DFT results

r2SCAN+U predicts that Ca8La8Mn7Fe8NbO48 (P1, No. 1) has a volume of 11.5 Å³/atom. r²SCAN gives Ba18Sr35CaO54 (P1, No. 1) a volume of 18.4 Å³/atom. r²SCAN predicts that Ca4Co3O10 (P21/c) has a volume of 11.1 Å³/atom. r²SCAN gives MnP-type palladium monosilicide (Pnma, No. 62) a volume of 14.8 Å³/atom. As measured, it has a volume of 14.51 Å³/atom (diffraction). r2SCAN+rVV10 gives Bi14PdBr16 (P-1) a volume of 34.5 Å³/atom. When Bi14PdBr16 (P-1) is measured, the volume is 35.04 Å³/atom (diffraction). r²SCAN gives TiRh4 (I4/m, No. 87) a volume of 14.0 Å³/atom. r²SCAN gives SrWO3 (Pm-3m, No. 221) a volume of 12.7 Å³/atom. r²SCAN gives D1a MoNi4 a volume of 11.3 Å³/atom. Experiment gives it a volume of 11.66 Å³/atom (diffraction). r2SCAN+rVV10 gives Hg5Cd2 (C2/m, No. 12) a volume of 23.5 Å³/atom. B3LYP gives Cu2Al2Se3S (C2, No. 5) a volume of 22.0 Å³/atom. r2SCAN+rVV10 gives NaCaSc3Te6 (C2, No. 5) a volume of 30.2 Å³/atom. r2SCAN+rVV10 predicts that Ga4BiAs3 (P-43m, No. 215) has a volume of 24.6 Å³/atom.